At the r2SCAN+U level, rhombohedral lanthanum cobalt oxide shows a formation energy of -2.54 eV per atom. In experiments on it, the formation enthalpy is -1232 kJ/mol (powder, 298.15 K, acid solution calorimetry). According to DFT (r2SCAN), NaSe4Tl3 [I422] has a formation energy of -0.52 eV per atom. According to r2SCAN+rVV10, Tl3VO4 [Imm2] has a formation energy of -1.69 eV per atom. At the r2SCAN+rVV10 level, INNb [R-3m] shows a formation energy of -0.90 eV per atom. At the DFT (r2SCAN) level, Ca2Hg3Tl3 [Im-3m] shows a formation energy of -0.33 eV per atom. According to r2SCAN+rVV10, As4Na4SnSr2 [P63cm] has a formation energy of -0.82 eV per atom. According to hybrid DFT (HSE06), F6HfTl2 [P-3m1] has a formation energy of -3.05 eV per atom. At the vdW-DF-cx level, O5Pb2W [P4mm] shows a formation energy of -1.70 eV per atom. At the DFT (r2SCAN) level, orthorhombic perovskite copper(II) selenite shows a formation energy of -0.77 eV per atom. In the lab, CuSeO3 (phase not stated) shows a formation enthalpy of -386.9 kJ/mol (single crystal, 298.15 K, solution calorimetry). At the DFT-PBE level, BLi4Si [R-3m] shows a formation energy of -0.13 eV per atom. According to r2SCAN+rVV10, F4HgTaTi4 [R3m] has a formation energy of -1.95 eV per atom. According to DFT-PBE, FeSiU [Pnma] has a formation energy of -0.46 eV per atom. According to DFT (r2SCAN), H2O9Sr7V2 [Immm] has a formation energy of -2.64 eV per atom. At the DFT (r2SCAN) level, Co2GeSi2 [P3m1] shows a formation energy of -0.20 eV per atom. At the hybrid DFT (HSE06) level, AuLu3O6Rb2 [R-3m] shows a formation energy of -2.59 eV per atom. At the DFT-PBE level, CsI4In [P6222] shows a formation energy of -0.92 eV per atom.